compound; symmetry; system; method; result; experimental value
RuNb2Ta3; Imma; -; r²SCAN; net magnetization 0.00 Bohr magnetons per atom; -
Zr5Sc2O13; R3; -; r²SCAN; "r2SCAN-BTE κl ∥ a at 300 K 1.81 W m-1 K-1; κ_lat,b (300 K, BTE, r2SCAN) 1.81 W m-1 K-1; lattice thermal conductivity along the c axis at 300 K (BTE, r2SCAN) 2.10 W m-1 K-1; MFP below which phonons contribute 50% of κ_lat at 300 K (r²SCAN, BTE) 15.4 nm; direction-averaged phonon thermal conductivity of the isotopically pure crystal at 300 K from the Boltzmann transport equation with r2SCAN 1.91 W m-1 K-1; four-phonon scattering fraction for heat-carrying modes at 300 K from the Boltzmann transport equation with r2SCAN 18.8 %"; -
ReTa2B2; P4/mbm; -; Ziman's formula (on r²SCAN's electron-phonon coupling, with PBEsol's spin-orbit correction); (1/ρ)(dρ/dT) of the phonon-limited resistivity at 300 K in r2SCAN with any SOC correction 0.408 % per K; -
TiLaN2; R-3m; spin-orbit: if heavy; phonons alone in r²SCAN, at 300 K; "electron-phonon resistivity ρe-ph at T = 300 K 31.69 μΩ-cm; electron mean free path at 300 K 4.2 nm"; -
Al6CoGe2; P-62m; (21-30) surface, treated as non-magnetic; r²SCAN; specific surface energy 0.96 J m⁻²; -
ScHf3N4; Pm-3m; compare: mixture; GGA-PBEsol; "volume V from the PBE functional revised for solids (PBEsol) 11.30 Å³/atom; E_f (PBEsol) -1.978 eV atom⁻¹"; -
Li5Ba3Cu2; P4/mbm; -; linear response in r²SCAN; λ 0.30; -
PtTeCl2; P-1; -; r²SCAN+rVV10; heat of formation -0.64 eV atom⁻¹; -
Sc4C3; I-43d; -; r²SCAN; bulk modulus B 119 GPa; bulk modulus = 157 GPa
pseudobrookite Ti2MgO5; -; -; HSE; heat of formation -3.15 eV atom⁻¹; formation enthalpy = -2508 kJ/mol (powder, 298 K, quoted from thermochemical tables)
Ce2OS2; P21/c; -; r²SCAN; "maximum local magnetic moment 0.93 μ_B; saturation magnetic polarisation Js 0.21 T; FM stabilisation energy against the most favourable competing order 1 meV per magnetic atom"; -
AgCd2AlSe4; Pmn21; temperature: 300; r²SCAN; "largest eigenvalue of κ_lat (r2SCAN, phonon BTE, T = 300 K) 1.73 W m-1 K-1; direction-averaged phonon thermal conductivity of the isotopically pure crystal at 300 K from the Boltzmann transport equation with r2SCAN 1.53 W m-1 K-1; four-phonon scattering fraction for heat-carrying modes at 300 K from the Boltzmann transport equation with r2SCAN 25.6 %; MFP below which phonons contribute 50% of κ_lat at 300 K (r²SCAN, BTE) 108.9 nm; r2SCAN-BTE κl ∥ a at 300 K 1.56 W m-1 K-1; κ_lat,b (300 K, BTE, r2SCAN) 1.28 W m-1 K-1"; -
In2Sc2Rb2O7; P-31m; -; r²SCAN; "volumetric mass density 5.09 g/cm³; energy above the lowest-energy combination of other phases 30 meV atom⁻¹; cohesion energy 5.16 eV atom⁻¹"; -
GaSc4S3; R-3m; spin-orbit: if heavy; isotropic Eliashberg theory in r²SCAN; Tc (iso. Eliashberg, r2SCAN, incl. any SOC correction) 1.7 K; -
KLiS; P4/nmm; -; HSE; calculated smallest direct band-gap energy Eg,dir 4.19 eV; -
Y2NS; R-3m; -; r²SCAN; "rigidity modulus 84 GPa; Young's modulus 207 GPa"; -